Crystal & Symmetry & System & Theory & Remark & Result & experimental value \\
\hline
Mo4Cr2TlO17 & P-3m1 & - & PBE+U & - & net magnetic moment 0.12 μB per atom & - \\
NaGdO2 & I41/amd & +2% biaxial strain in the (001) plane & r²SCAN & - & largest spin moment on one atom 6.864 μB & - \\
Zr$_3$Ge$_3$N$_8$ & R3 & - & GGA-PBE & doubtful & hole mass (harmonic mean over directions) 2.456 m_e & - \\
PtS$_2$ & - & atomically thin sheet & GGA-PBEsol & - & ionization potential 6.36 eV & - \\
ordered MoS$_{1.5}$Se$_{0.5}$ & P3m1 & - & HSE06@PBE & - & theoretical band gap 1.17 eV & MoS1.5Se0.5 (alloy, P63/mmc): optical gap = 1.79 eV (1 layer, photoluminescence) \\
V$_4$CN$_3$ & Pm$\bar{3}$m & - & r²SCAN & - & density of states within about 0.2 eV of the Fermi level 0.733 states/eV per atom & - \\
perovskite CaNiH$_3$ & - & - & GGA-PBE & - & density of states within about 0.2 eV of the Fermi level 0.173 states/eV per atom & - \\
BaCd4La & F-43m & +1.5% uniaxial strain along [001] & GGA-PBEsol & - & density 7.478 g/cm³; mean distance to the nearest neighbour 3.194 Å; shortest distance from La to its first shell of neighbours 3.561 Å; longest distance from La to its first shell of neighbours 3.741 Å; mean transverse strain -0.409 % & - \\
MoSnSi & P3$_2$12 & ε$_{biax}$ = -3% in the (0001) plane & HSE06@PBE & - & theoretical smallest direct gap 0.862 eV & - \\
PbCdTe$_2$ & P3m1 & - & HSE & - & theoretical band gap 1.37 eV & - \\
inverse spinel MgGa$_2$O$_4$ & Imma & under uniaxial strain of +1.5% in the [001] direction & GGA-PBEsol & - & theoretical band gap 2.58 eV & - \\
HfZrS$_2$Se$_2$ & P$\bar{3}$m1 & uniaxial strain ∥ [1$\bar{1}$00]: +3%, transverse dimensions constant & GW (G₀W₀@PBE) & - & theoretical smallest direct gap 1.483 eV & - \\
MnPd & P63/mmc & - & GGA-PBE & not the ground state & density of states within about 0.2 eV of the Fermi level 0.666 states/eV per atom; mean Fermi velocity 4.842 10⁵ m/s; spin polarisation near the Fermi level -47.96 %; largest spin moment on one atom 3.825 μB; Drude plasma energy (mean over directions) 5.742 eV; Drude plasma energy (in the basal plane) 5.589 eV & MnPd (CuAuI type, P4/mmm): ordered moment = 4.4 μB (for Mn, 298 K, neutron diffraction) \\
Ca$_2$MgPbGe$_2$ & P$\bar{4}$m2 & P$\bar{4}$m2 configuration, 67% heteroatomic pairs & HSE & - & theoretical band gap 0.00 eV & - \\
ZrGeO$_4$ & P$\bar{4}$m2 & - & GGA-PBE & - & theoretical smallest direct gap 0.979 eV & - \\
FeTaS$_4$ & P$\bar{6}$m2 & ε$_{biax}$ = +3% in the (0001) plane & PBE+D3(BJ) & - & lattice constant a 3.329 Å; lattice constant c 11.29 Å; density 5.592 g/cm³; mean distance to the nearest neighbour 2.388 Å; shortest distance from Ta to its first shell of neighbours 2.473 Å; longest distance from Ta to its first shell of neighbours 2.473 Å & - \\